Computed values

hybrid DFT (HSE06) predicts that C₁₄H₃₄CuN₄O₁₈S₂ (P1̄, triclinic) has a calculated least direct gap of 3.80 eV. r2SCAN+rVV10 predicts that Mg2IBr3 (P-3m1) has a calculated least direct gap of 4.88 eV and a calculated band gap with spin-orbit coupling of 4.63 eV. hybrid DFT (HSE06) gives PbMgTeO6 (P-31c) a calculated least direct gap of 1.82 eV, a calculated band gap with spin-orbit coupling of 1.70 eV and a calculated least direct gap with spin-orbit coupling of 1.85 eV. hybrid DFT (HSE06) predicts that BaMn(PO₄)ClF (P2₁/c, monoclinic) has a calculated least direct gap of 2.57 eV. hybrid DFT (HSE06) predicts that manganese monoselenide (P6₃mc, hexagonal) has a calculated least direct gap of 3.32 eV. Experimentally, MnSe (P63mc) has a band gap of 3.5 eV (nanostructure, optical gap). hybrid DFT (HSE06) predicts that Mg6Sn2Ge (P-3m1) has a calculated least direct gap of 0.67 eV, a calculated band gap with spin-orbit coupling of 0.16 eV and a calculated least direct gap with spin-orbit coupling of 0.51 eV. hybrid DFT (HSE06) predicts that C9H13ClN2O5 (P-1) has a calculated least direct gap of 4.12 eV and a calculated band gap with spin-orbit coupling of 4.05 eV. hybrid DFT (HSE06) gives BaBSe3 (P21/c) a calculated least direct gap of 2.19 eV and a calculated band gap with spin-orbit coupling of 2.10 eV. hybrid DFT (HSE06) predicts that C₈H₁₄N₄O₄ (P1̄, triclinic) has a calculated least direct gap of 3.97 eV and a calculated band gap with spin-orbit coupling of 3.91 eV. hybrid DFT (HSE06) predicts that Cs₃NaIn₂Br₆ (C2/m, monoclinic) has a calculated least direct gap of 3.43 eV and a calculated band gap with spin-orbit coupling of 3.39 eV. r2SCAN+rVV10 gives GaUI₆ (C2/m, monoclinic) a calculated least direct gap of 0.31 eV and a calculated band gap with spin-orbit coupling of 0.34 eV. hybrid DFT (HSE06) predicts that yttrium oxytelluride (Fddd, orthorhombic) has a calculated least direct gap of 2.54 eV, a calculated band gap with spin-orbit coupling of 2.41 eV and a calculated least direct gap with spin-orbit coupling of 2.41 eV. hybrid DFT (HSE06) predicts that C₉H₉BrO₃ (P2₁, monoclinic) has a calculated least direct gap of 4.80 eV and a calculated band gap with spin-orbit coupling of 4.60 eV. hybrid DFT (HSE06) predicts that Cs₂LiAlH₆ (P3̄m1, trigonal) has a calculated least direct gap of 3.79 eV and a calculated band gap with spin-orbit coupling of 3.74 eV. hybrid DFT (HSE06) gives Rb₆Si₂O₇ (P2₁/c, monoclinic) a calculated least direct gap of 4.84 eV and a calculated band gap with spin-orbit coupling of 4.84 eV. hybrid DFT (HSE06) gives C12H12N2O5SZn (P-1) a calculated least direct gap of 3.42 eV and a calculated band gap with spin-orbit coupling of 3.36 eV. hybrid DFT (HSE06) gives LaAg(CO₃)₂ (C2/c, monoclinic) a calculated least direct gap of 4.99 eV and a calculated band gap with spin-orbit coupling of 4.92 eV. hybrid DFT (HSE06) gives Ho₂O₂Se (P3̄m1, trigonal) (remark: 4f levels left out) a calculated least direct gap of 3.28 eV. hybrid DFT (HSE06) gives Ba(OH)₂·H₂O (Pmc2₁, orthorhombic) a calculated least direct gap of 6.13 eV and a calculated band gap with spin-orbit coupling of 6.13 eV. r2SCAN+rVV10 gives Na₃Nd₂ErTe₆ (C2/m, monoclinic) (remark: 4f levels left out) a calculated least direct gap of 1.95 eV, a calculated band gap with spin-orbit coupling of 1.10 eV and a calculated least direct gap with spin-orbit coupling of 1.84 eV. hybrid DFT (HSE06) predicts that alpha-PbO2-type SnO2 (Pbcn) has a calculated least direct gap of 3.13 eV, a calculated band gap with spin-orbit coupling of 3.14 eV and a calculated least direct gap with spin-orbit coupling of 3.14 eV. Measurements on SnO2 (Pbcn) find a band gap of 3.74 eV (film, optical transmission). r2SCAN+U predicts that Sr₃Mn₂NbO₉ (P3̄m1, trigonal) has a calculated least direct gap of 0.79 eV. hybrid DFT (HSE06) predicts that Ba3NdIrO6 (R-3c) (remark: 4f levels left out) has a calculated least direct gap of 3.10 eV, a calculated band gap with spin-orbit coupling of 2.91 eV and a calculated least direct gap with spin-orbit coupling of 2.92 eV. GW (G0W0@r2SCAN) gives γ-selenious anhydride a calculated least direct gap of 6.06 eV, a quasiparticle weight at valence top of 0.76, a quasiparticle weight at conduction bottom of 0.81, a calculated band gap with spin-orbit coupling of 5.86 eV and a calculated least direct gap with spin-orbit coupling of 6.03 eV.